DFT results

| Compound | Space group | Theory | Computed band gap [eV] | measured |
|---|---|---|---|---|
| Mg<sub>6</sub>ZrS<sub>8</sub> | Fm-3m | HSE06 | 3.00 | - |
| FeNbO4 | C2/m | r²SCAN+rVV10 | 1.83 | FeNbO4 (alloy, Pbcn): band gap 2.08 eV (photoelectrochemical spectral response) |